Calculated properties

crystal & space group & system & method & average volume per atom [Å^3/atom] & lab value \\
\hline
AuSb$_{2}$Si$_{2}$ & No. 15 & - & PBE & 24.4 & - \\
Ba$_{2}$CeS$_{6}$W & No. 123 & - & SevenNet-0 (machine-learned potential) & 26.5 & - \\
dicobalt silicide (Co$_{2}$Si) & No. 194 & at a pressure of 6 GPa & CHGNet 0.3.0 (machine-learned potential) & 10.5 & Co2Si (Pnma) at ambient pressure: volume = 10.89 Å³/atom (diffraction) \\
Al$_{6}$NbTa & No. 12 & +1.6% uniaxial deformation along [001] & CHGNet 0.3.0 (machine-learned potential) & 16.0 & - \\
GeNi$_{3}$Pd$_{3}$Si$_{2}$ & No. 174 & - & PET-OMat-S (machine-learned potential) & 13.1 & - \\
Au$_{2}$Sb & No. 129 & - & MACE-MPA-0 (machine-learned potential) & 21.5 & - \\
AgPt$_{3}$ & No. 221 & - & BLYP & 17.1 & volume = 14.83 Å³/atom (diffraction) \\
PZT 50/50 (Pb$_{2}$ZrTiO$_{6}$) & No. 99 & - & SCAN & 13.6 & - \\
LiCl & P63mc & -0.8% biaxial strain in the (0001) plane & SCAN & 20.2 & unstrained LiCl (Fm-3m): volume = 17.00 Å³/atom (diffraction) \\
Se$_{4}$SiSn & No. 5 & -3% biaxial strain parallel to (010) & PBE & 32.2 & - \\
zinc-blende InSb & F-43m & - & r2SCAN+D3(BJ) & 34.3 & volume = 34.12 Å³/atom (diffraction) \\
dicobalt boride (Co$_{2}$B) & No. 140 & +2% biaxial strain parallel to (001) & LDA & 8.3 & unstrained Co2B (I4/mcm): volume = 8.85 Å³/atom (diffraction) \\